In experiments on AlN (F-43m), the highest zone-centre phonon is 646 cm⁻¹ (film, infrared spectroscopic ellipsometry). At the PW91 level, AlN (F-43m) (+1% biaxial strain in the (111) plane) (remark: without LO-TO splitting) shows a top zone-centre optical mode of 631 cm-1.

In the lab, CaRh2 (Fd-3m) at ambient pressure shows a = 7.533 Å (powder). At the DFT (PBE) level, CaRh2 (Fd-3m, no. 227) (external pressure of 10 GPa) shows a lattice parameter a of 7.392 Å, a density of 8.086 g/cm^3, an avg. NN distance r_NN of 2.764 Å, a shortest Rh–X distance (X in the first shell) of 2.614 Å, a longest Rh bond length in the first coordination shell of 2.614 Å and a ΔV/V_0 of -6.626 %.

According to DFT (PBEsol), Ba2SrTi3O9 (Cm) (+0.75% biaxial strain in the (001) plane) has an average volume per atom of 12.6 A^3/atom.

According to MACE-MPA-0+D3(BJ) (machine-learned potential), Y2InGaO6 (P-6m2) has a lowest ω_opt(Γ) (< 0 if imaginary) of 47.07 cm-1.

Measurements on unstrained GeO2 (hexagonal, quartz type, P3121) find a band gap of 6.6 eV. At the HSE06@PBE level, alpha-quartz GeO2 (P3221) (+2.4% biaxial strain in the (0001) plane, other dimensions held) shows a calculated lowest direct bandgap of 5.064 eV.

According to DFT (PBE), NaYZr2O6 (Amm2) has a lattice parameter a of 8.283 Å, a unit cell dimension b of 5.741 Å, a unit cell dimension c of 5.999 Å, a density of 4.544 g/cm^3 and an avg. NN distance r_NN of 2.091 Å.

According to DFT-LDA, B2 RuNb has a N(E) within ~0.2 eV of E_F of 1.459 states/eV per atom and a mean magnitude of the group velocity on the Fermi surface of 3.344 10⁵ m/s.

At the RPBE level, Cu2InAlO4 (P-3m1, no. 164) (remark: doubtful) shows an orientationally averaged effective hole mass (harmonic average) of 3.687 m0.

According to mBJ, silver nitrate (R-3c, no. 167) has a calculated lowest direct bandgap of 2.222 eV.

According to HSE06@PBE, In6P5As (C222) has a calculated E_gap of 0.86 eV.

At the optB88-vdW level, ZrSe2 (Fm-3m) (remark: doubtful) shows a N(E) within ~0.2 eV of E_F of 0.436 states/eV per atom.

According to DFT (PBEsol), HfTiNbN3 (P3m1) has a N(E) within ~0.2 eV of E_F of 0.400 states/eV per atom.

According to revTPSS, LaScB2S6 (R-3, no. 148) has an electron effective mass of 1.04 m0.

At the PET-OMAD-S (machine-learned potential) level, Sn4ZnSe5 (I4/mmm, no. 139) shows an average volume per atom of 25.0 A^3/atom.

At the DFT-LDA level, yttrium platinum antimonide (F-43m, no. 216) ((001)-plane biaxial strain: -1%) (remark: doubtful: the gap is so narrow that the bands may be inverted) shows an electron effective mass of 0.04 m0.

According to DFT (PBEsol), Ta2CrC2 (R-3m) (no spin) has a lattice parameter a of 3.079 Å, a unit cell dimension c of 21.00 Å, a density of 12.65 g/cm^3 and an avg. NN distance r_NN of 2.108 Å.

At the r²SCAN+rVV10 level, Zr2S3Te (P3m1) shows a ΔE_f of -1.46 eV/atom.

According to MACE-MPA-0 (machine-learned potential), In2O2Te (I4/mmm, no. 139) has an average volume per atom of 18.0 A^3/atom.

At the PET-OMAD-S (machine-learned potential) level, Cd6SeTe5 (P2/m, no. 10) shows a compression modulus of 55 GPa.

According to HSE06 hybrid DFT, a two-dimensional (2D) nanosheet of palladium bromide (remark: doubtful: this k-mesh is coarse for a metal) has a WF of 5.76 eV.

According to DFT-LDA, CdZnSn2O6 (R3, no. 146) (remark: doubtful: it includes the strain energy of another functional's geometry) has a ΔE_f of -1.62 eV/atom.

As measured, SiZrO4 (I41/amd) has a volume of 10.90 Å³/atom (diffraction). At the DFT (PBE) level, SiZrO4 (R-3m, no. 166) shows an average volume per atom of 9.7 A^3/atom.

According to MACE-MPA-0 (machine-learned potential), L12 PdNi3 has an average volume per atom of 12.1 A^3/atom.

According to GFN1-xTB (tight binding), LiTi3S6 (P-3m1, no. 164) ((0001)-plane biaxial strain: +3%) (remark: doubtful: it relaxed to a cell whose proportions differ from the given one's by over 8%) has an average volume per atom of 16.7 A^3/atom.

At the DFT (PBEsol) level, zinc metasilicate (Imm2, no. 44) (uniaxial [100] strain of +2.4%, laterally clamped) shows an electron effective mass of 0.31 m0.

According to MACE-MPA-0 (machine-learned potential), InGa3Al2Sb6 (Cm) has an average volume per atom of 30.8 A^3/atom.

At the PBE+D3(BJ) level, ScNbS4 (P2/m, no. 10) ((100)-plane biaxial strain: +2.25%) shows an average volume per atom of 20.5 A^3/atom.

According to DFT (PBE), a two-dimensional (2D) nanosheet of ZrSnS4 (at the lattice parameters of ZrSnSe4) has a valence band maximum below the vacuum level of 6.72 eV.

According to DFT (PBE), Mn5Ag3Al5 (R3m, no. 160) has a lattice parameter a of 13.35 Å and a unit cell dimension c of 7.667 Å.

According to mBJ, KLiTaNbO6 (R3, no. 146) has an electron effective mass of 1.76 m0.

At the r2SCAN meta-GGA level, RbCdScN2 (P-4m2) shows an electron effective mass of 0.27 m0.

At the DFT (PBE) level, SnPb6SeTe6 (R3m, no. 160) (remark: doubtful) shows an electron effective mass of 0.14 m0.